Experiment gives Er (P63/mmc) a C33 of 84.7 GPa (single crystal) and a C44 of 28.1 GPa (hcp, single crystal, 298 K). revTPSS predicts that Er (space group P63/mmc) has an elastic constant C33 of 95.4 GPa, an elastic constant C44 of 30.7 GPa and an elastic constant C66 of 31.5 GPa. r²SCAN+D3 gives RbCoF3 (space group Pm-3m) (remark: in its own antiferromagnetic order) a net moment of 0.0 μB/atom. In experiments on NaF (Fm-3m), the shear modulus is 30.7 GPa, the Young's modulus is 77 GPa (cubic, polycrystal, 293 K), the Poisson's ratio is 0.24, the C11 is 97 GPa (295 K) and the C12 is 24.4 GPa (single crystal, 298 K). DFT-LDA gives villiaumite (NaF) an isotropic shear modulus of 37.6 GPa, an isotropic Young's modulus of 93.6 GPa, an isotropic Poisson's ratio of 0.246, an elastic constant C11 of 134 GPa, an elastic constant C12 of 25.0 GPa and an elastic constant C13 of 25.0 GPa. When MgO (Fm-3m) is measured, the zone-centre LO phonon is 707 cm⁻¹ (rocksalt). r2SCAN meta-GGA predicts that MgO has a highest phonon at Γ with LO-TO splitting of 723 cm⁻¹ and a LO phonon at Γ of 723 cm⁻¹. optB86b-vdW gives Li2MoO3(TeO3) (space group P21/c) a lattice constant a of 5.370 Å, a lattice constant b of 13.057 Å, a lattice constant c of 8.447 Å and a cell angle β of 124.84 degrees. HSE06 hybrid DFT predicts that NaBH4 (space group P42/nmc) has a calculated band gap of 7.6 eV. RPBE gives Lu5In3 (space group P63/mcm) a lattice constant a of 8.975 Å and a lattice constant c of 6.481 Å. r²SCAN0 predicts that RbY(TeO$_{3}$)$_{2}$ (space group Pnma, No. 62) (r2SCAN-optimized structure) has a calculated least direct gap of 5.24 eV. Experiment gives AgI (P63mc) a band gap of 2.8 eV (wurtzite, 300 K). HSE06+D3 gives beta-AgI a calculated band gap of 2.5 eV. Experiment gives Co2TiSn (Fm-3m) a = 6.07 Å (L2_1 full Heusler). RPBE predicts that Heusler Co2TiSn (space group Fm-3m) has a lattice constant a of 6.142 Å. Experiment gives CdSb (Pbca) a formation enthalpy of -14 kJ/mol (298 K, thermochemical tables). BEEF-vdW, with its ensemble's spread predicts that CdSb (space group Pbca) has an energy of formation of -0.1 eV/atom. As measured, Cs2CdGe3S8 (P212121) has a volume of 28.32 Å³/atom (293 K, diffraction). MS2 gives Cs2CdGe3S8 (space group P212121) a volume of 31 Å³/atom. In the lab, KBiSe2 (R-3m) shows a = 4.264, c = 23.029 Å (298 K, synchrotron powder diffraction). HSE06+D3 predicts that β-KBiSe$_{2}$ has a lattice constant a of 4.186 Å and a lattice constant c of 22.625 Å. When Bi2Hg3S2Cl8 (C2/m) is measured, a = 12.938, b = 7.383, c = 9.261 Å (on the paper's own axes). rVV10 predicts that Bi2Hg3S2Cl8 (space group C2/m) has a lattice constant a of 13.213 Å, a lattice constant b of 7.495 Å, a lattice constant c of 9.370 Å and a cell angle β of 117.64 degrees. Measurements on LaGaO3 (Pnma) find a = 5.486, b = 7.764, c = 5.514 Å (diffraction, on the paper's own axes). r2SCAN meta-GGA predicts that orthorhombic LaGaO$_{3}$ has a lattice constant a of 5.501 Å, a lattice constant b of 7.782 Å and a lattice constant c of 5.522 Å. rVV10 predicts that Tl$_{2}$CeP$_{2}$S$_{7}$ (space group P2$_{1}$/c, No. 14) has a spin moment of Ce of 0.95 μB. DFT-LDA predicts that Tl$_{3}$AsSe$_{3}$ (space group R3m, No. 160) has a bulk modulus of 30 GPa. Experimentally, NbS2Cl2 (C2/m) has a volume of 21.90 Å³/atom (diffraction). BEEF-vdW predicts that NbS$_{2}$Cl$_{2}$ (space group C2/m, No. 12) has a volume of 24 Å³/atom. As measured, PbB4O7 (Pmn21) has a volume of 8.58 Å³/atom (293 K, diffraction). MS2 gives PbB$_{4}$O$_{7}$ (space group Pmn2$_{1}$, No. 31) a volume of 8 Å³/atom. PBE+D3 gives AsSeI (space group P2$_{1}$/c, No. 14) a calculated least direct gap of 1.12 eV. Experimentally, Mg3Bi2 (P-3m1) has a formation enthalpy of -36.5 kcal/mol. BEEF-vdW predicts that α-Mg3Bi2 (space group P-3m1) has an energy of formation of -0.2 eV/atom. Measurements on CsPbCl3 (Pm-3m) find a C44 of 5.04 GPa (by ultrasound). RPBE gives cubic CsPbCl$_{3}$ an elastic constant C33 of 39.1 GPa, an elastic constant C44 of 5.7 GPa and an elastic constant C66 of 5.7 GPa. DFT (PBE) gives KYbSiS$_{4}$ (space group P2$_{1}$, No. 4) a spin moment of Yb of 0.55 μB. Experiment gives FeSi (P213) a formation enthalpy of -80.39 kJ/mol, or -0.4166 eV/atom (298 K, calorimetry by Körber and Oelsen). HSE06 hybrid DFT gives naquite (FeSi) an energy of formation of -0.1 eV/atom. In the lab, BN (F-43m) shows a highest zone-centre phonon of 1056 cm⁻¹ (zinc blende (cubic), Raman scattering). B3LYP gives c-BN (remark: without LO-TO splitting) a top optical phonon of 1052 cm-1. r²SCAN+U predicts that delafossite PdCrO$_{2}$ has an isotropic shear modulus of 73.0 GPa, an isotropic Young's modulus of 194 GPa, an isotropic Poisson's ratio of 0.329, an elastic constant C11 of 259 GPa, an elastic constant C12 of 106 GPa and an elastic constant C13 of 134 GPa. vdW-DF2 predicts that Hg$_{3}$AsS$_{4}$Br (space group P6$_{3}$mc, No. 186) has an energy of formation of -0.1 eV/atom. B3LYP predicts that InI (space group Cmcm) (on the r2SCAN+rVV10 structure) (remark: it relaxed far from the starting structure) has a calculated least direct gap of 2.19 eV. In experiments on ScCl3 (R-3), the volume is 26.11 Å³/atom (293 K, diffraction). PBE+D3 gives ScCl$_{3}$ (space group R$\bar{3}$, No. 148) a volume of 26 Å³/atom. Experimentally, CoSi2 (Fm-3m) has a formation enthalpy of -24.6 kcal/mol (298 K). revPBE+D3 predicts that fluorite-type CoSi$_{2}$ has an energy of formation of -0.6 eV/atom. In the lab, CuWO4 (P-1) shows a = 4.709, b = 5.845, c = 4.884 Å (triclinic cuproscheelite, powder x-ray diffraction, on the paper's own axes). r²SCAN+D4 gives triclinic CuWO$_{4}$ a lattice constant a of 4.689 Å, a lattice constant b of 4.863 Å, a lattice constant c of 5.841 Å, a cell angle α of 87.92 degrees, a cell angle β of 82.61 degrees and a cell angle γ of 87.28 degrees. In experiments on NaInTe2 (I4/mcm), the volume is 31.53 Å³/atom (diffraction). DFT (PBE) predicts that NaInTe$_{2}$ (space group I4/mcm, No. 140) has a volume of 32 Å³/atom.